Computed values

HSE predicts that the (010) ZnBeS2 surface (Cm) (t_film = 3.6 Å) has a calculated band gap of 4.77 eV.
GGA-PBEsol predicts that AuNb (P4/mmm) has a lowest optical phonon at the zone centre (negative if imaginary) of 132.5 cm⁻¹.
r²SCAN predicts that a rhodium-for-magnesium substitution (Rh_{Mg}) in ringwoodite (Mg2SiO4) (1 in every 8 substituted) has a net spin moment of the cell of 1 μB and a largest spin moment on one atom of 0.739 μB.
HSE predicts that the (001) Cr2W3 surface (P4/mmm) (t_film = 7.6 Å) has a work function of 4.36 eV.
HSE gives Al7P3As4 (Cm) a calculated widest gap near the Fermi level of 2.091 eV and a calculated gap between filled and empty levels of 2.091 eV.
r²SCAN predicts that the (100) surface of TiIr2Ga (I4/mmm) (6.1 Å film) has a work function of 4.58 eV.
GGA-PBEsol gives a neutral silicon-site vacancy (V_{Si}) in AlSc2Si2 (Immm) (40-atom supercell, referenced to the pure elements) a defect formation energy of 2.06 eV.
BEEF-vdW predicts that the (110) WTi surface (Cmme) (t_film = 5.1 Å) has a density of states within about 0.2 eV of the Fermi level of 1.592 states/eV per atom.
r²SCAN gives a boron-for-nitrogen substitution (B_{N}) (next to 3 Nb and 3 Ta) in Nb3Ta2CN4 (P-6m2) (1 in every 16 substituted) a density of states within about 0.4 eV of the Fermi level of 0.374 states/eV per atom.
HSE predicts that a slab model of the (10-10) surface of Sc2MgB6 (thickness ≈ 14 Å, indexed as {11-20} in the underlying hexagonal cell, Y substituted for the outermost Sc) has a calculated band gap of 0.00 eV.
GGA-PBEsol gives RbKNaSb (P-3m1) an energy of formation of -0.43 eV per atom.
r²SCAN gives Co10CuNi (Cm) a density of 9.195 g/cm³, a mean distance to the nearest neighbour of 2.447 Å, a lattice constant a of 4.944 Å, a lattice constant b of 8.029 Å, a lattice constant c of 6.591 Å and a β of the conventional cell of 100.8 °.
r²SCAN predicts that neutral antisite tungsten on the ruthenium sublattice (W_{Ru}) in Ir3Ru3W2 (P-6m2) (24-site supercell) has a mean outward shift of the defect site's first shell of neighbours of 0.012 Å and a largest shift of a host atom of 0.076 Å.
DFT-LDA gives Sn3Te4 (R-3m) a density of states within about 0.4 eV of the Fermi level of 0.503 states/eV per atom.
SCAN predicts that GaSi2GeC3N (Pm) has a hole mass (harmonic mean over directions) of 0.548 m_e.
GGA-PBEsol gives Mn2SrGe2 (Fmmm) (remark: doubtful: it relaxed to a cell whose proportions differ from the given one's by over 8%) a longitudinal speed of sound in a polycrystal of 4.819 km/s, a transverse speed of sound in a polycrystal of 2.917 km/s and an elastic Debye temperature of 365.8 K. In experiments on Mn2SrGe2 (I4/mmm), the Debye temperature is 346 K (polycrystal, calorimetric, linear Cp/T vs T^2 fit below 4 K).
GGA-PBEsol gives a zinc-for-thallium substitution (Zn_{Tl}) in Tl2MoNaF6 (Fm-3m) (1 in every 8 substituted) a lattice constant a of 8.602 Å, a mean distance from the doped site to its 12 nearest neighbours of 3.208 Å and a change in volume per atom of 0.639 %.
DFT-LDA gives a lead-for-gallium substitution (Pb_{Ga}) in GaIn2Se3 (C2/m) (1 in every 6 substituted) (remark: doubtful: it includes the strain energy of another functional's geometry) a substitution energy of 0.90 eV.
vdW-DF2 gives a neutral lithium-site vacancy (V_{Li}) in Bi2RuLiO6 (P21/c) (40-site supercell) (remark: not the ground state; doubtful: the moment doesn't fit the electron count, so bands are partly filled on this k-mesh) a net spin moment of the cell of 10.4 μB and a largest spin moment on one atom of 1.579 μB.
PET-OMat-S (machine-learned potential) gives Cu4Ag5 (Fmm2) a bulk modulus of 105 GPa.
r²SCAN predicts that the (110) In5Y4Ba surface (P4/mmm) (t_film = 8.0 Å) has a surface energy of 0.81 J/m².
r2SCAN+SOC predicts that a neutral Sr vacancy (site 1 of 7) in BaSr15 (P4/mmm) (32-atom cell) has a density of states within about 0.4 eV of the Fermi level of 1.294 states/eV per atom.
r²SCAN gives a nickel-for-copper substitution (Ni_{Cu}) in CuPd3 (Pm-3m) (1 in every 8 substituted) (remark: doubtful) a density of states within about 0.4 eV of the Fermi level of 1.143 states/eV per atom.
r2SCAN+rVV10 gives the (010) AlNiPt2Co2 surface (C2/m) (t_film = 7.4 Å) a density of states within about 0.2 eV of the Fermi level of 0.705 states/eV per atom, a spin polarisation near the Fermi level of -50.74 % and a largest spin moment on one atom of 2.087 μB.